Computed values

crystal, space group, system, theory, remark, maximum zone-center phonon frequency (no LO-TO splitting) [cm⁻¹], lab value
HgCd3Se4, "P-43m, cubic", same cell size and shape as HgZn3Se4, HSE06, without LO-TO splitting, 243, -
In2Al2P3As, "R3m, rhombohedral", uniaxial strain ε = +2% along [0001], PBEsol, without LO-TO splitting, 424, -
Sr2AuO2Br, "R-3m, rhombohedral", -, r2SCAN+D3(BJ), without LO-TO splitting, 600, -
TlAlPAs, "R3m, rhombohedral", -, MACE-MPA-0+D3(BJ) (machine-learned potential), without LO-TO splitting, 410, -
AgBiOSe, "P4/nmm, tetragonal", "biaxial ε_∥ = -1.5%, (110) plane", HSE06, without LO-TO splitting, 425, -
β-MoSi2, P6222, -, BEEF-vdW, without LO-TO splitting, 408, MoSi2 (I4/mmm): highest zone-centre phonon 440 cm⁻¹ (Raman scattering)
InTe, Fm-3m, "+2.4% biaxial strain in the (111) plane, other dimensions held", PBEsol, without LO-TO splitting, 77, -
Hg5ZnSe2Te4, P3m1, -, PBEsol, without LO-TO splitting, 182, -
B11 TiCu, -, -, LDA, without LO-TO splitting, 318, -
Pt2B, P63/mmc, +1.5% biaxial strain in the (0001) plane, PBEsol, without LO-TO splitting, 521, -
AuAgCl6, "R-3, rhombohedral", "(0001) biaxial strain, ε_∥ = -1.5%, ε_⊥ = 0", PBEsol, without LO-TO splitting, 311, -
SnHf2SiO8, C2/m, -, r2SCAN, without LO-TO splitting, 823, -
Ga2GeSe, "I-42d, tetragonal", under 4 GPa pressure, r2SCAN, without LO-TO splitting, 315, -
CaMgAsCl, "R-3m, rhombohedral", -, r2SCAN+D3(BJ), without LO-TO splitting, 302, -
In4N2PAs, "I-4, tetragonal", "biaxial ε_∥ = +3%, (001) plane", PET-OMAD-S (machine-learned potential), without LO-TO splitting, 480, -
In2AuBi3, "Cm, monoclinic", -, PBEsol, without LO-TO splitting, 130, -
NaFeS3, "R-3, rhombohedral", "biaxial ε_∥ = +2%, (0001) plane", vdW-DF3-opt1, without LO-TO splitting, 398, -
AlIn5N6, "R3, rhombohedral", -, PBEsol, without LO-TO splitting, 620, -
Rb2NaHgF6, "Fm-3m, cubic", same cell size and shape as Rb2NaZnF6, r2SCAN, without LO-TO splitting, 541, -
Ti2N, "P-3m1, trigonal", under +1.2% shear between [11-20] and [1-100], r2SCAN, without LO-TO splitting, 582, -
L12 TiIr3, -, under 2 GPa pressure, r2SCAN, doubtful; without LO-TO splitting, 213, -
α-Ge3N4, -, -, r2SCAN, without LO-TO splitting, 900, "Ge3N4 (Fd-3m): highest zone-centre phonon 854 cm⁻¹ (polycrystal, Raman)"
V2Mo, "P-3m1, trigonal", -, PET-MAD-S 1.6 (machine-learned potential), without LO-TO splitting, 234, -
NbTe2Cl2, "C2/m, monoclinic", -, rVV10, without LO-TO splitting, 260, -
Ru5Pt3, "Amm2, orthorhombic", -, MACE-MPA-0 (machine-learned potential), without LO-TO splitting, 221, -
CsGaH4, "F-43m, cubic", -, PBEsol, without LO-TO splitting, 1778, -
Li2Sr2PAs, "P-6m2, hexagonal", -, MACE-MPA-0 (machine-learned potential), without LO-TO splitting, 357, -
Zr2BTe, R-3m, -, HSE06, without LO-TO splitting, 515, -
ZrTi2S2Se4, "P3m1, trigonal", same cell size and shape as ZrSn2S2Se4, rVV10, without LO-TO splitting, 287, -
Pb5S3Se2, "R-3m, rhombohedral", uniaxial strain ε = -1.5% along [0001], SevenNet-l3i5 (machine-learned potential), without LO-TO splitting, 224, -
NaCa2TaO5, "Immm, orthorhombic", -, r2SCAN+D3(BJ)-ATM, without LO-TO splitting, 762, -
CuPS3, P42/mnm, +3.6% uniaxial strain along [001], r2SCAN, without LO-TO splitting, 565, -